DFT (PBEsol) run on alpha-cesium chloride(110) (Pm-3m, no. 221), 8.6 Å film finished: calculated smallest direct gap = 4.371 eV [experiment: bulk CsCl (Pm-3m): band gap = 8.3 eV]
WC run on ordered AlAs0.5Sb0.5(11-20) (R3m, no. 160), 10.5 Å film finished: calculated smallest direct gap = 0.992 eV
HSE06@PBE run on α-molybdenum trioxide (Pnma, no. 62), atomically thin sheet, 2 layers finished: calculated smallest direct gap = 4.175 eV [experiment: MoO3 (orthorhombic alpha-MoO3, Pnma): smallest direct gap = 3.2 eV (nanostructure, diffuse reflectance spectroscopy)]
HSE06@PBE run on AgO4I (I-42m, no. 121) finished: calculated smallest direct gap = 2.900 eV
DFT (PBEsol) run on 3C-SiC (F-43m), (110) surface, 13.9 Å film, hydrogen-capped finished: calculated smallest direct gap = 1.637 eV [experiment: bulk SiC (cubic, F-43m): smallest direct gap = 6.0 eV (300 K)]
HSEsol run on titanium trisulfide (P2_1/m, no. 11), atomically thin sheet, 2 layers finished: calculated smallest direct gap = 1.081 eV [experiment: bulk TiS3 (P21/m): band gap = 0.9 eV (77 K, photocurrent spectroscopy)]
HSE06@PBE run on hafnium oxide, (100)-cut slab, about 10 Å thick finished: calculated smallest direct gap = 5.925 eV
HSE06@PBE run on Al4GeO8(001) (C2/m, no. 12), 7.6 Å film finished: calculated smallest direct gap = 3.700 eV
r2SCAN+rVV10 run on In4Ga2TeSe5 (Cm, no. 8) finished: calculated smallest direct gap = 0.699 eV
PBEsol+D3 run on Ca2NH (P-3m1), (11-20) surface, 7.0 Å film finished: calculated smallest direct gap = 0.968 eV
DFT (PBE) run on In3As2Sb(100) (I-4m2, no. 119), 8.9 Å film finished: calculated smallest direct gap = 0.690 eV
PBE+D3(BJ) run on AuBr (P42/ncm), sheet, 3 layers finished: calculated smallest direct gap = 1.576 eV
HSEsol run on cesium iodide, (110)-cut slab, about 11 Å thick, with Tl for the outermost Cs finished: calculated smallest direct gap = 3.592 eV
HSE06@PBE run on RbInS2 (I-42d) finished: calculated smallest direct gap = 2.848 eV
HSE06@PBE run on SnSSe (P2/m), sheet, 1 layer finished: calculated smallest direct gap = 1.634 eV
HSE06@PBE run on 2H-aluminum nitride finished: calculated smallest direct gap = 5.391 eV [experiment: band gap = 6.2 eV (adamantine, 300 K)]
B3LYP run on TiGeO4 (Cmmm, no. 65) finished: calculated smallest direct gap = 3.205 eV
r2SCAN+rVV10 run on beta-HfNBr (R-3m) finished: calculated smallest direct gap = 2.751 eV
DFT (LDA) run on brookite titanium dioxide (Pbca, no. 61) finished: calculated smallest direct gap = 2.175 eV [experiment: band gap = 3.2 eV (brookite)]
PBEsol+D3(BJ) run on CdSnS2 (R3m, no. 160), atomically thin sheet, 1 layer finished: calculated smallest direct gap = 0.907 eV
DFT (PBEsol) run on ordered In0.2Ga0.8P(010) (Cm, no. 8), 3.9 Å film finished: calculated smallest direct gap = 1.947 eV
WC run on lanthanum yttrium oxide (P3m1, no. 156) finished: calculated smallest direct gap = 4.342 eV
WC run on indium arsenide, (110)-cut slab, about 9 Å thick, with P for the outermost As finished: calculated smallest direct gap = 1.000 eV
HSE03 run on I-copper tungsten sulfide, atomically thin sheet, 4 layers finished: calculated smallest direct gap = 2.609 eV
HSE06@PBE run on orthorhombic germanium selenide, atomically thin sheet, 2 layers finished: calculated smallest direct gap = 1.558 eV [experiment: GeSe (Pnma): smallest direct gap = 1.52 eV (nanostructure, 4 layers, diffuse reflectance)]
DFT (LDA) run on ordered PbS0.6Se0.2Te0.2(11-20) (R3m, no. 160), 8.6 Å film finished: calculated smallest direct gap = 1.083 eV
HSE06@PBE run on gallium(II) sulfide (R-3m, no. 166), atomically thin sheet, 3 layers finished: calculated smallest direct gap = 2.635 eV [experiment: GaS (3-layer polytype, R-3m): band gap = 2.55 eV (film, room-temperature photoluminescence)]
PW91 run on disilicon dinitride oxide (Cmc2_1, no. 36) finished: calculated smallest direct gap = 5.178 eV
DFT (LDA) run on ordered YSc1.5Al0.5N3(010) (C2/m, no. 12), 9.7 Å film finished: calculated smallest direct gap = 0.958 eV
DFT (PBEsol) run on calcium hydride fluoride(110) (F-43m, no. 216), 5.7 Å film finished: calculated smallest direct gap = 4.231 eV
HSE06@PBE run on MgCdZn2O4 (P3m1), (11-20) surface, 5.0 Å film finished: calculated smallest direct gap = 2.998 eV
DFT (LDA) run on MoSSe (P-3m1, no. 164), atomically thin sheet, 4 layers finished: calculated smallest direct gap = 1.617 eV